DFT results

Q: What does SevenNet-l3i5 (machine-learned potential) give for Au1 Cl3 Li2 (#164) (remark: without LO-TO splitting)?
A: The ω_max(Γ) is 355 cm-1.

Q: What does GGA-PBE give for a nanosheet of S1 Se5 Zr3?
A: The CBM depth below vacuum is 5.13 eV.

Q: What does PET-OMat-S (machine-learned potential) give for tungsten mononitride (#194) (-3% biaxial strain in the (0001) plane)?
A: The average volume per atom is 9.9 Å³ per atom.
When unstrained WN (P-6m2) is measured, the volume is 10.23 Å³/atom (diffraction).

Task: estimate the PET-OMAD-S (machine-learned potential) result for MgCuPCl (Pmm2) (at 3 GPa).
Answer: average volume per atom 19.5 Å³ per atom

Q: What does PBE+D3(BJ) give for Bi1 In2 Sb1 (#99) (-1.2% biaxial strain in the (110) plane)?
A: The average of the two in-plane principal stresses (tension taken as positive) is -0.832 GPa.

Q: What does r²SCAN+D3(BJ)-ATM give for Al1 Ga4 N6 Sc1 (#8) (-3.6% uniaxial strain along [001])?
A: The directional harmonic mean hole mass ⟨1/mh*⟩⁻¹ is 0.834 mₑ, the energy difference ΔE with respect to the unstrained lattice is 10.89 meV atom⁻¹ and the uniaxial stress (tension positive) is -8.058 GPa.

Q: What does GGA-PBEsol give for cubic Cs3AlF6 (Fm-3m) (-1% uniaxial strain along [111])?
A: The average volume per atom is 19.6 Å³ per atom.
When unstrained Cs3AlF6 (Fm-3m) is measured, the volume is 20.26 Å³/atom (diffraction).

Q: What does DFT-LDA give for Ge4 Se3 Te1 (#6) (-3% biaxial strain in the (001) plane) (remark: doubtful: the gap is so narrow that the bands may be crossed or inverted)?
A: The computed smallest direct gap is 0.607 eV.

Task: estimate the DFT-LDA result for Ge1 S2 Sb2 Te2 (#160).
Answer: lowest zone-centre optic mode frequency (negative when imaginary) 43.05 cm-1

Q: What does GGA-PBEsol give for Hf1 O6 Pb2 Ti1 (#25)?
A: The ΔHf is -2.47 eV/atom.

Task: estimate the WC result for a nanosheet of Cl1 Cr1 P1 (+2% uniaxial strain in its plane, at right angles to a shortest lattice vector) (remark: doubtful).
Answer: CBM depth below vacuum 5.39 eV

Q: What does PET-OMAD-S (machine-learned potential) give for Al3 As2 Sb1 (#119) (+1% biaxial strain in the (001) plane)?
A: The energy difference ΔE with respect to the unstrained lattice is 1.229 meV atom⁻¹ and the average of the two in-plane principal stresses (tension taken as positive) is 0.794 GPa.